Calculations on α-LiZnPO₄ with r2SCAN+D3 yield a volume of 12 Å³ per atom. As measured, it has a volume of 11.97 Å³/atom (diffraction).
Calculations on monoclinic Ca₂Mg₅Si₈O₂₂(OH)₂ (No. 12) with HSE06+D3 yield a static dielectric constant of 6. As measured, it has a static permittivity of 7.6 (tremolite).
With optB86b-vdW, we obtain for monoclinic Ga₄SnSe₇ (No. 7) a volume of 27 Å³ per atom. Experiment gives it a volume of 26.25 Å³/atom (293 K, diffraction).
Calculations on alpha-Cd₃As₂ (No. 142) with B3LYP yield a formation energy of -0.2 eV per atom. In the lab, it shows a formation enthalpy of -41.84 kJ/mol (tetragonal, 298 K).
Calculations on α-ThC₂ with r2SCAN+rVV10 yield a volume of 16 Å³ per atom. As measured, ThC2 (C2/c) has a volume of 14.69 Å³/atom (diffraction).
Calculations on chalcopyrite AgFeSe2 (I-42d) with r2SCAN+rVV10 yield a spin moment of Fe of 3.43 μB.
Calculations on monoclinic K₂SiO₃ (No. 14) with B3LYP (remark: it relaxed far from the starting structure) yield a computed band gap of 5.6 eV.
Calculations on trigonal EuCd₂P₂ (No. 164) with HSEsol yield a computed band gap of 0.9 eV. As measured, it has a band gap of 1.23 eV (4 K, infrared transmission edge).